Calculated properties

Task: estimate the TPSS result for PdSn (space group R-3m).
Answer: volume per atom 18.8 Å³/atom
In the lab, PdSn (Pnma) shows a volume of 18.74 Å³/atom (diffraction).

Q: What does r2SCAN meta-GGA give for chalcopyrite CdSiAs2?
A: The volume per atom is 24.0 Å³/atom.

Q: What does DFT (PBE) give for GaAl4Sb5 (space group R3m) (+1.5% biaxial strain in the (0001) plane)?
A: The volume per atom is 30.9 Å³/atom.

Task: estimate the DFT (PBE) result for Li2O (space group Pn-3m).
Answer: volume per atom 12.1 Å³/atom
In experiments on Li2O (Fm-3m), the volume is 8.23 Å³/atom (diffraction).

Task: estimate the r2SCAN meta-GGA result for TiIrCoAl (space group P4mm).
Answer: volume per atom 13.3 Å³/atom

Task: estimate the CHGNet 0.3.0 (machine-learned potential) result for Mg3SeTe2 (space group Imm2) (+2.25% biaxial strain in the (010) plane).
Answer: volume per atom 32.3 Å³/atom

Q: What does DFT (PBEsol) give for SnSi3O8 (space group P2/m) (uniaxial strain ε = -1.5% along [001])?
A: The volume per atom is 8.8 Å³/atom.

Task: estimate the r2SCAN meta-GGA result for SiGa (space group F-43m) (remark: doubtful).
Answer: volume per atom 21.9 Å³/atom

Q: What does DFT (PBE) give for Sc4GeAlC2 (space group P-6m2) (-1.5% uniaxial strain along [0001])?
A: The volume per atom is 17.0 Å³/atom.

Q: What does LAK give for TiSi2O6 (space group C2) (uniaxial strain ε = +1% along [010])?
A: The volume per atom is 14.3 Å³/atom.

Q: What does TPSS give for Cs2PtCl6 (space group Fm-3m)?
A: The volume per atom is 33.7 Å³/atom.
Experiment gives Cs2PtCl6 (Fm-3m) a volume of 29.41 Å³/atom (diffraction).

Q: What does rVV10 give for Co2Au3In3 (space group P3m1) (uniaxial strain ε = +3% along [0001])?
A: The volume per atom is 21.6 Å³/atom.

Task: estimate the DFT (PBE) result for antiperovskite Mn3GaC (space group Pm-3m).
Answer: volume per atom 11.1 Å³/atom
In the lab, Mn3GaC (Pm-3m) shows a volume of 11.83 Å³/atom (diffraction).

Task: estimate the r2SCAN meta-GGA result for SrY2Ta2O9 (space group I4/mmm) (at 4 gigapascals).
Answer: volume per atom 13.1 Å³/atom

Q: What does Stillinger-Weber (force field) give for HgZnS2 (space group Cm) (uniaxial strain ε = -1.5% along [010])?
A: The volume per atom is 22.3 Å³/atom.

Q: What does PBEsol+D3 give for LiF (space group Fm-3m) (uniaxial strain ε = +1% along [001])?
A: The volume per atom is 7.9 Å³/atom.
Measurements on unstrained LiF (Fm-3m) find a volume of 8.17 Å³/atom (diffraction).

Q: What does DFT (PBE) give for hexagonal La2O3 (space group P-3m1)?
A: The volume per atom is 16.8 Å³/atom.
Experimentally, La2O3 (Ia-3) has a volume of 18.62 Å³/atom (diffraction).

Task: estimate the DFT (PBE) result for Ti3SiO8 (space group Cmmm).
Answer: volume per atom 10.0 Å³/atom

Q: What does PET-OMat-S (machine-learned potential) give for RuCoNi (space group P3m1)?
A: The volume per atom is 12.0 Å³/atom.

Q: What does r2SCAN meta-GGA give for GaBP2 (space group P-4m2)?
A: The volume per atom is 15.8 Å³/atom.

Task: estimate the RPBE result for cubic ZrN (biaxial ε∥ = -1.5%, (001) plane).
Answer: volume per atom 12.0 Å³/atom
Measurements on unstrained ZrN (Fm-3m) find a volume of 11.99 Å³/atom (diffraction).

Task: estimate the DFT (PBEsol) result for Li2NiCuO4 (space group I-4m2).
Answer: volume per atom 8.2 Å³/atom

Task: estimate the MACE-MPA-0 (machine-learned potential) result for Pb3S2Se (space group P-3m1).
Answer: volume per atom 28.3 Å³/atom

Q: What does MACE-MPA-0 (machine-learned potential) give for CoNi (space group Fd-3m)?
A: The volume per atom is 11.0 Å³/atom.

Q: What does DFT (PBE) give for ScAlO3 (space group R-3c)?
A: The volume per atom is 9.7 Å³/atom.
In the lab, ScAlO3 (Pnma) shows a volume of 9.30 Å³/atom (283 K, diffraction).

Q: What does DFT (PBE) give for δ-TaN (space group Fm-3m)?
A: The volume per atom is 10.8 Å³/atom.
As measured, TaN (P6/mmm) has a volume of 11.28 Å³/atom (diffraction).

Q: What does DFT (PBEsol) give for LuYAl2O6 (space group P4/mmm)?
A: The volume per atom is 9.9 Å³/atom.

Task: estimate the PBE+U result for K2CaCo2F8 (space group R-3m).
Answer: volume per atom 17.2 Å³/atom

Q: What does PET-OMat-S (machine-learned potential) give for Pb4SSe2Te (space group R3m) (+1% biaxial strain in the (0001) plane)?
A: The volume per atom is 30.8 Å³/atom.

Task: estimate the DFT (PBEsol) result for fluorite-type Al2Cu (space group Fm-3m).
Answer: volume per atom 15.7 Å³/atom
Measurements on Al2Cu (I4/mcm) find a volume of 14.96 Å³/atom (diffraction).

Task: estimate the DFT (PBEsol) result for TiIrO4 (space group Cmmm) (+1% uniaxial strain along [001]).
Answer: volume per atom 10.6 Å³/atom

Q: What does revPBE give for rock-salt NaCl (space group Fm-3m)?
A: The volume per atom is 24.7 Å³/atom.
Measurements on NaCl (Fm-3m) find a volume of 22.19 Å³/atom (diffraction).